With PET-OMAD-S (machine-learned potential), we obtain for tetragonal ZrTiPt2Si2 (space group P-4m2, tetragonal) ((001)-plane biaxial strain: -3%) (remark: without LO-TO splitting) a maximum zone-center phonon frequency (no LO-TO splitting) of 358 cm-1.
As measured, BP (zinc blende, F-43m) has a highest zone-centre phonon of 794 cm⁻¹ (300 K, Raman scattering). Calculations on wurtzite BP with PBEsol (remark: without LO-TO splitting) yield a maximum zone-center phonon frequency (no LO-TO splitting) of 810 cm-1.